Calculated properties

B substituting for C (next to 4 Si) in NbSi4C5 (Cm) (1 in 25) was studied in DFT (PBEsol), where its a equals 5.442 Å, its lattice constant b equals 15.98 Å, its length of lattice vector c equals 3.121 Å, its ⟨d_NN⟩ (dopant site, 4-fold coordination) equals 1.956 Å and its volume change per atom equals 1.002 %.
an ilmenite-type MgTiO3(0001) slab (thickness t = 4.7 Å) was studied in SevenNet-l3i5 (machine-learned potential), where its surface energy σ equals 1.52 J/m2.
Within DFT (r2SCAN), N on the O site (next to 2 Nb) in tetragonal Ba2 Nb1 O6 Zr1 (P4/mmm, no. 123) (1/24 substitution) (remark: doubtful) is found to have a substitution energy of 2.53 eV.
Within HSE06@PBE, an anatase HfO2(110) slab (I4_1/amd, no. 141) (thickness t = 5.6 Å) is found to have an electron affinity of 2.44 eV. Measurements on HfO2 (phase not stated) find an electron affinity of 2.5 eV.
Within DFT (r2SCAN), a tetragonal H1 Li4 N1(001) slab (I4_1/a, no. 88) (thickness t = 4.9 Å) is found to have an IP of 2.59 eV.
A sheet of trigonal Hf1 Te2 (P-3m1, no. 164) (thickness 1 layer) was studied in vdW-DF-cx, where its DOS within ~0.2 eV of E_F equals 0.296 states/eV per atom.
Within DFT (PBE), a neutral Cr vacancy in KCrS2 (R-3m) (28-atom cell, from the pure elements) is found to have an energy of formation of 3.78 eV.
Within DFT (PBE), the neutral Ga vacancy (site 4 of 4) in monoclinic ordered Na0.5Li0.5Ga4 (C2/m, no. 12) (30-atom supercell) is found to have a DOS within ~0.4 eV of E_F of 0.280 states/eV per atom.
Within DFT (PBE), a sheet of Hf1 S1 Se1 is found to have an IP of 5.94 eV.
Within r2SCAN+rVV10, a neutral Al-on-As antisite (site 4 of 6) in rhombohedral Al7 As6 P1 (R3m, no. 160) (56-atom supercell) (remark: doubtful) is found to have a net spin magnetic moment per cell of 0.500 Bohr magnetons and a largest local spin magnetic moment μ_spin of 0.067 Bohr magnetons.
Within DFT (PBEsol), GeSiO4 (Pc) is found to have an a of 5.034 Å, a lattice constant b of 7.060 Å, a length of lattice vector c of 5.151 Å, a density of 2.988 g/cm3, an average distance from each atom to its closest neighbor of 1.666 Å and a conventional unit cell angle β of 90.53 deg.
Within DFT (PBEsol), an ε-CoSi(001) slab (thickness t = 6.6 Å) is found to have a vacuum work function of 4.65 eV. In experiments on CoSi (P213), the work function is 4.87 eV (polycrystal).
The neutral S vacancy (site 3 of 3) in monoclinic As2 S3 (C2/m, no. 12) (30-atom supercell) was studied in PBE+D3(BJ), where its computed width of the largest electronic gap close to E_F equals 0.736 eV and its computed electronic gap between occupied and empty levels equals 0.736 eV. Experiment gives undoped As2 S3 (monoclinic alpha (orpiment), P21/c) a band gap of 2.7 eV (optical absorption).
Within DFT (PBEsol), triclinic O8 Sc1 Ta2 Y1 (P1, no. 1) is found to have a shear sound speed (polycrystalline) of 3.044 km s⁻¹ and a Debye temperature from elastic wave velocities of 446.2 K.
rutile TiO2 (P4_2/mnm, no. 136) was studied in DFT (LDA), where its computed width of the largest electronic gap close to E_F equals 1.722 eV and its computed electronic gap between occupied and empty levels equals 1.722 eV. Measurements on it find a band gap of 3.0 eV (rutile, bulk).
Within PET-OMAD-S (machine-learned potential), a sheet of Bi1 Sb5 Se9 (remark: doubtful: the cell and its end members may not have kept one structure) is found to have a mixing enthalpy ΔH_mix with respect to Sb2Se3 and Bi2Se3 in the same 2D structure of -1.385 meV/atom.
Within DFT (LDA), Pd2SeTe (P-6m2) (remark: doubtful: it includes the strain energy of another functional's geometry) is found to have a heat of formation of -0.29 eV atom⁻¹.
The neutral Si vacancy in stishovite (SiO2) (+1.2% biaxial strain in the (001) plane, 24-atom supercell) was studied in DFT (PBE), where its average displacement of first-nearest-neighbor atoms away from the defect site equals 0.124 Å and its greatest distance moved by any host atom equals 0.157 Å.
Within PBE+D2, a sheet of 3R-MoSe2 (R3m, no. 160) (thickness of 4 layers) (remark: doubtful) is found to have an electron affinity of 3.96 eV.
Si on the Ga site in wurtzite GaAs (1/18 substitution) was studied in DFT (PBEsol), where its computed width of the largest electronic gap close to E_F equals 0.299 eV and its computed electronic gap between occupied and empty levels equals 0.000 eV. In the lab, undoped GaAs (ZnS type, F-43m) shows a band gap of 1.35 eV (298 K).
Cu substituting for Zn in zinc-blende ZnS (F-43m) (6.25% Cu) was studied in PBE+D3(BJ), where its computed electronic gap between occupied and empty levels equals 0.000 eV.
monoclinic ordered Ga0.8Al0.2As (Cm, no. 8) was studied in DFT (LDA), where its computed lowest direct bandgap equals 0.744 eV. When Ga0.8Al0.2As (alloy, F-43m) is measured, the band gap is 1.76 eV (film, low temperature, -400 mV bias, photocurrent onset).
The neutral P vacancy in cubic ordered InAs0.75P0.25 (P-43m, no. 215) (32-atom supercell) was studied in DFT (PBEsol) (remark: doubtful), where its net spin magnetic moment per cell equals 0.500 Bohr magnetons and its largest local spin magnetic moment μ_spin equals 0.029 Bohr magnetons.
Within DFT (PBE), Co on the Cu site in stannite Cu2CdGeSe4 (I-42m, no. 121) (1/8 substitution) (remark: doubtful: the moment doesn't fit the electron count, so bands are partly filled on this k-mesh) is found to have a net spin magnetic moment per cell of 2.322 Bohr magnetons and a largest local spin magnetic moment μ_spin of 1.801 Bohr magnetons.